{"formula": "C8H4Cl2N2", "sg": "C2/c", "case": "at 4 GPa", "xc": "rVV10", "volume per atom [Å^3/atom]": 10, "experimental value": "C8H4Cl2N2 (C2/c) at ambient pressure: volume = 12.25 Å³/atom (120 K, diffraction)"}
{"formula": "Cu6MoO8", "sg": "#200", "xc": "PBEsol+DMFT", "largest paramagnetic-state d-shell local moment at long times [μB]": 1.843, "largest instantaneous d-electron local moment [μB]": 2.200}
{"formula": "B2 ScAs", "xc": "PBEsol", "remark": "doubtful", "⟨v_F⟩ [10⁵ m/s]": 2.921}
{"formula": "Pt7Sn", "sg": "#225", "xc": "PBEsol", "DOS within ~0.2 eV of E_F [states/eV per atom]": 1.104, "isotropic shear modulus μ (Hill approximation) [GPa]": 60.20, "E_VRH [GPa]": 167.6, "single-crystal elastic constant C11 [GPa]": 322.6, "single-crystal elastic constant C12 [GPa]": 225.2, "single-crystal elastic constant C44 [GPa]": 69.37}
{"formula": "Nb6NiAu", "sg": "Pm-3", "xc": "SevenNet-l3i5 (machine-learned potential)", "lowest zone-centre optic mode frequency (negative when imaginary) [1/cm]": 78.30}
{"formula": "ZrAu3S4", "sg": "P-43m", "xc": "PBEsol", "K_0 [GPa]": 31}
{"formula": "C3H5N3O8", "sg": "#36", "xc": "evGW0@PBEsol", "calculated VBM–CBM gap [eV]": 7.9}
{"formula": "Ta2HfGe3C6", "sg": "#156", "xc": "HSE06", "volume per atom [Å^3/atom]": 13}